Within HSE06@PBE, BeZnSTe (Cm) is found to have a calculated smallest direct gap of 2.655 eV.
Within PW91, fluorite CdF2 (Fm-3m) is found to have a calculated smallest direct gap of 3.462 eV. When CdF2 (Fm-3m) is measured, the smallest direct gap is 8.4 eV.
The (001) surface of clinopyroxene MgGeO3 (C2/c) (5.1 Å film) was studied in PBE0@PBE, where its calculated smallest direct gap equals 5.480 eV. Measurements on bulk MgGeO3 (Pbca) find an optical gap of 5.68 eV (polycrystal, 295 K, diffuse reflectance).
Within HSE06@PBE, the (010) surface of ZnSiPAs (Cc) (3.9 Å film) is found to have a calculated smallest direct gap of 2.034 eV.
orthorhombic S1 Se1 Sn2 (#26) was studied in PBE0@PBE, where its calculated smallest direct gap equals 1.865 eV.
Within PBEsol0, a (001) slab of anhydrite (calcium sulfate) (#63) (10.5-Å-thick slab) is found to have a calculated smallest direct gap of 8.597 eV.
the rhombohedral Al1 In4 P3 Sb2 (010) surface (#160) (4.3-Å-thick slab) was studied in r²SCAN+D4, where its calculated smallest direct gap equals 2.020 eV.
Within HSEsol, the tetragonal Bi2 Cd1 Si1 (110) surface (#122) (4.6-Å-thick slab) is found to have a calculated smallest direct gap of 0.821 eV.
Within LDA, the orthorhombic Pb4 S5 Sn1 (010) surface (#71) (8.7-Å-thick slab) is found to have a calculated smallest direct gap of 0.597 eV.
Within HSE06@PBE, the alpha-LiSiNO (100) surface (7.8-Å-thick slab) is found to have a calculated smallest direct gap of 5.012 eV.
Within HSE06, the tetragonal F1 Li4 N1 (001) surface (#88) (9.8-Å-thick slab) is found to have a calculated smallest direct gap of 1.738 eV.
An atomically thin sheet of monoclinic Mo4 S3 Se5 (#8) (1 ML) was studied in LDA, where its calculated smallest direct gap equals 1.530 eV.
the zinc-blende indium antimonide (110) surface (#216) (4.6-Å-thick slab) was studied in LDA, where its calculated smallest direct gap equals 1.288 eV. When bulk InSb (zincblende, F-43m) is measured, the band gap is 0.18 eV (298 K).
the trigonal Cd3 Mg1 O6 Zn2 (10-10) surface (#157) (5.1-Å-thick slab) was studied in r²SCAN, where its calculated smallest direct gap equals 1.731 eV.
Within PBEsol, trigonal indium oxide (In2O3) (#152) is found to have a calculated smallest direct gap of 0.450 eV. In the lab, In2O3 (Ia-3) shows a band gap of 2.6 eV.
A sheet of InGaTe2 (P63mc) (2 layers) was studied in HSE06@PBE, where its calculated smallest direct gap equals 1.502 eV.
A (0001) slab of rhodium(III) sulfide (Rh2S3) (t ≈ 8 Å, outermost Rh atoms replaced with Al) was studied in PBE, where its calculated smallest direct gap equals 1.216 eV.
Within HSE06@PBE, monoclinic Hf1 O4 Sn1 (#11) is found to have a calculated smallest direct gap of 4.384 eV.
Within PBEsol, the (100) surface of CdZn4Te5 (I-4m2) (6.6 Å film) is found to have a calculated smallest direct gap of 1.541 eV.
Within r²SCAN+rVV10, 1T-tin diselenide (#164) is found to have a calculated smallest direct gap of 1.191 eV. In the lab, it shows a smallest direct gap of 1.62 eV (optical measurement).
Within HSE06@PBE, the tetragonal H4 K2 Pt1 (100) surface (#139) (11.3-Å-thick slab) is found to have a calculated smallest direct gap of 3.819 eV.
Within HSE03, monoclinic arsenic triselenide (As2Se3) (#12) is found to have a calculated smallest direct gap of 0.944 eV. Experiment gives As2Se3 (phase not stated) a smallest direct gap of 2.2 eV (single crystal, optical absorption and photoconduction).
Within r²SCAN+D3(BJ), a sheet of β-GaS (P63/mmc) (2 layers) is found to have a calculated smallest direct gap of 2.664 eV. When bulk GaS (hexagonal layered, P63/mmc) is measured, the smallest direct gap is 3.1 eV.
the trigonal Cd1 Hg1 Se2 (11-20) surface (#156) (4.4-Å-thick slab) was studied in RPBE, where its calculated smallest direct gap equals 1.776 eV.